Computed values

Task: estimate the r2SCAN+rVV10 result for C8H6BrN3O2 (P-1) (remark: doubtful: the cell isn't fully relaxed).
Answer: effective mass of electrons 4.43 m0

Task: estimate the r2SCAN result for Y3Si2C2 (I4/mmm, No. 139).
Answer: E_form -0.6 eV atom⁻¹

Q: What does HSE06 give for Ag3NiCo3Ru (P1, No. 1) (P1-type order, 40% pairs of dissimilar atoms)?
A: The calculated band gap is 0.0 eV.

Task: estimate the r2SCAN result for W3Zr3C5 (Cm, No. 8) (ε_biax = -2% in the (001) plane).
Answer: cell volume per atom 12 A^3/atom

Q: What does PET-MAD-S 1.6 (machine-learned potential) give for Pb3Sn2HgTe6 (C2/m)?
A: The E_form is -0.4 eV atom⁻¹.

Q: What does HSE06 give for NiCs2BrCl5 (I4mm, No. 107) (ε_biax = -1.2% in the (001) plane)?
A: The unit-cell edge length a is 7.376 angstrom, the unit-cell edge length c is 10.39 angstrom, the ρ is 3.418 g cm⁻³, the mean nearest-neighbor separation is 2.566 angstrom, the shortest center-to-vertex distance in the Br coordination polyhedron is 2.376 angstrom and the distance from bromine to the furthest atom in its first coordination sphere is 2.376 angstrom.

Task: estimate the HSE06+D3 result for C2H6Hg2O6S2 (C2/c) (at 6 GPa).
Answer: calculated direct band gap 4.221 eV and directional harmonic mean hole mass ⟨1/mh*⟩⁻¹ 1.635 m0

Task: estimate the rVV10 result for CO2 (Cmce, No. 64).
Answer: lowest optical phonon frequency at Γ (imaginary shown as negative) 56.58 cm-1

Q: What does PBEsol+DMFT give for Au4Mo (I4/mmm, No. 139)?
A: The calculated band gap is 0.0 eV.

Q: What does MACE-MPA-0 (machine-learned potential) give for FeSi2 (I4/mmm) (remark: doubtful: the cell is unstable against strain in DFT)?
A: The Hill-averaged shear modulus GH is 52.16 GPa, the E_Hill is 141.3 GPa, the isotropic Poisson ratio (VRH) is 0.354, the polycrystalline longitudinal sound velocity is 6.408 km s⁻¹, the S-wave velocity of the polycrystalline material is 3.046 km s⁻¹ and the Debye temperature from elastic constants is 458.3 K.
In the lab, FeSi2 (Cmce) shows a Young's modulus of 205 GPa and a Debye temperature of 613 K (calorimetric).

Task: estimate the r2SCAN result for AlInS2 (Cm, No. 8).
Answer: ρ 3.443 g cm⁻³, mean nearest-neighbor separation 2.411 angstrom, unit-cell edge length a 6.040 angstrom, lattice parameter b 12.33 angstrom, unit-cell edge length c 6.099 angstrom and conventional-cell β 119.0 deg

Q: What does r2SCAN give for Y4P3Bi (Cmmm)?
A: The E_form is -1.6 eV atom⁻¹.

Q: What does vdW-DF give for Ag2Cu3Pt4 (Imm2, No. 44) (remark: doubtful: it includes the strain energy of another functional's geometry)?
A: The E_form is 0.1 eV atom⁻¹.

Task: estimate the rVV10 result for Nb2PdS6 (C2/m, No. 12) (1 GPa).
Answer: calculated band gap 0.0 eV

Q: What does PBEsol+U+SOC give for KGdTe2 (R-3m)?
A: The magnetic moment per atom is 1.7 Bohr magnetons per atom.

Q: What does r2SCAN give for Ni2Ru2CoRh (Cm, No. 8) (16 GPa)?
A: The calculated band gap is 0.0 eV.

Q: What does r2SCAN give for Cu16Rh4TiTa3 (P-43m, No. 215) (2 GPa)?
A: The D(E) averaged from about 0.4 eV below to about 0.4 eV above EF is 0.449 states/eV per atom.

Task: estimate the HSE06 result for Al5Pt2Nb (I4/mmm, No. 139).
Answer: stiffness matrix element C33 242.0 GPa, stiffness matrix element C44 86.42 GPa, isotropic Poisson ratio (VRH) 0.290, polycrystalline longitudinal sound velocity 5.318 km s⁻¹, S-wave velocity of the polycrystalline material 2.894 km s⁻¹ and Debye temperature from elastic constants 387.1 K

Task: estimate the WC result for In4CsI5 (R-3m, No. 166).
Answer: E_form -1.0 eV atom⁻¹

Task: estimate the vdW-DF-cx result for SnSe2 (R-3m) (+1% uniaxial strain along [11-20]).
Answer: elastic strain energy 0.594 meV per atom and uniaxial stress σ (positive in tension) 0.833 GPa

Task: estimate the r2SCAN+rVV10 result for SnTe2 (R-3m, No. 166).
Answer: D(E) averaged from about 0.2 eV below to about 0.2 eV above EF 0.377 states/eV per atom and energy difference ΔE vs. the pyrite-type (Pa-3) polymorph -41.92 meV per atom

Task: estimate the HSE06 result for Zn6S3Se2Te (R3m) (+3% shear strain between [0001] and [1-100]).
Answer: calculated direct band gap 1.253 eV, elastic strain energy 1.617 meV per atom and τ_shear 0.766 GPa

Task: estimate the SevenNet-l3i5 (machine-learned potential) result for ZnSr2O3 (P-3m1, No. 164).
Answer: E_form -2.1 eV atom⁻¹

Task: estimate the PBEsol result for Co4WTi5 (P4/mmm, No. 123) (10 GPa).
Answer: cell volume per atom 13 A^3/atom

Task: estimate the MACE-MPA-0 (machine-learned potential) result for Zr4N2O5 (I4cm, No. 108) (remark: without LO-TO splitting).
Answer: ω_max(Γ) 690 cm-1

Task: estimate the PBEsol result for Ga4NP2As (Cm, No. 8) (+3% axial strain in the [001] direction).
Answer: elastic strain energy 6.947 meV per atom and uniaxial stress σ (positive in tension) 4.030 GPa

Task: estimate the PET-MAD-S 1.6+D3(BJ) (machine-learned potential) result for MgCa5Te5S (Cm, No. 8).
Answer: cell volume per atom 29 A^3/atom

Task: estimate the PET-MAD-S 1.6 (machine-learned potential) result for Mo6Ta (R-3m, No. 166).
Answer: Debye temperature from elastic constants 379.8 K

Task: estimate the PET-OMat-S (machine-learned potential) result for IrSi (P21/c, No. 14).
Answer: cell volume per atom 14 A^3/atom
In the lab, IrSi (Pnma) shows a volume of 13.99 Å³/atom (diffraction).

Task: estimate the r2SCAN+D3(BJ) result for C16H11IO (P1, No. 1) (remark: doubtful).
Answer: effective mass of electrons 5.08 m0

Task: estimate the r2SCAN+SOC result for WTa4 (I4/m, No. 87).
Answer: calculated band gap 0.0 eV

Q: What does HSE06+D3 give for C2ClNO (P-1)?
A: The effective mass of electrons is 4.32 m0.